According to PET-OMAD-S (machine-learned potential), Al6NP3Sb2 (space group P3m1) has an average volume per atom of 21.1 A^3/atom.

According to AM05, face-centered cubic Rh has a density of states N(E) averaged over approximately EF ± 0.2 eV of 1.266 states/eV per atom and a Fermi-surface average of vF of 6.221 10⁵ m/s.

According to DFT-PBE, a sheet of WSnS2Se2 has a mean nearest-neighbor separation of 2.516 Å, an out-of-plane distance between the outermost atoms of 3.377 Å, an a-axis length of 3.330 Å, a cell parameter along the b axis of 6.647 Å and a ⟨dNN⟩ (Sn site, 6-fold coordination) of 2.814 Å.

According to DFT-PBE, ordered HgS0.5Se0.5 (space group #156) (remark: doubtful) has a formation energy from the elements of -0.21 eV per atom.

According to DFT (LDA), Ce2SnS5 (space group #55) has an a-axis length of 7.460 Å, a cell parameter along the b axis of 10.97 Å, a length of lattice vector c of 3.962 Å, a density ρ of 5.730 g/cm^3, a mean nearest-neighbor separation of 2.645 Å and a smallest first-neighbour distance of sulfur of 2.565 Å.

According to PET-OMat-S+D3(BJ) (machine-learned potential), SrZrO3 (space group #160) has an average volume per atom of 14.3 A^3/atom. Experimentally, SrZrO3 (Pnma) has a volume of 13.79 Å³/atom (diffraction).

At the DFT (LDA) level, cubic perovskite SrTiO3 ((001) biaxial strain, ε = +2%) shows a calculated minimum vertical band gap of 2.009 eV. Experiment gives unstrained SrTiO3 (cubic perovskite, Pm-3m) a smallest direct gap of 3.77 eV (single crystal, 300 K, spectroscopic ellipsometry).

At the DFT-PBEsol level, Ag2In2SeS3 (space group #5) shows a Voigt–Reuss–Hill shear modulus of 15.72 GPa, a Hill Young's modulus EH of 43.37 GPa, a ν (Hill average) of 0.379, a polycrystalline longitudinal sound velocity of 3.934 km s⁻¹ and an isotropic aggregate VS of 1.734 km s⁻¹.

According to DFT-PBE, B2 LaMg (space group #221) has an average volume per atom of 31.1 A^3/atom. When it is measured, the volume is 31.17 Å³/atom (diffraction).

According to PET-OMat-S (machine-learned potential), omega-Nb (space group P6/mmm) has an average volume per atom of 18.7 A^3/atom. Measurements on Nb (Im-3m) find a volume of 18.56 Å³/atom (diffraction).

According to rev-vdW-DF2, an atomically thin sheet of SnS2 has a lowest q = 0 optical phonon frequency ν_opt (minus sign if imaginary) of 182.8 cm-1.

At the DFT-PBEsol level, Ba3P6N8O6 (space group #147) (under +3% shear between [1-100] and [11-20]) shows an energy difference ΔE with respect to the unstrained lattice of 2.744 meV atom⁻¹ and a σ_shear of 2.261 GPa.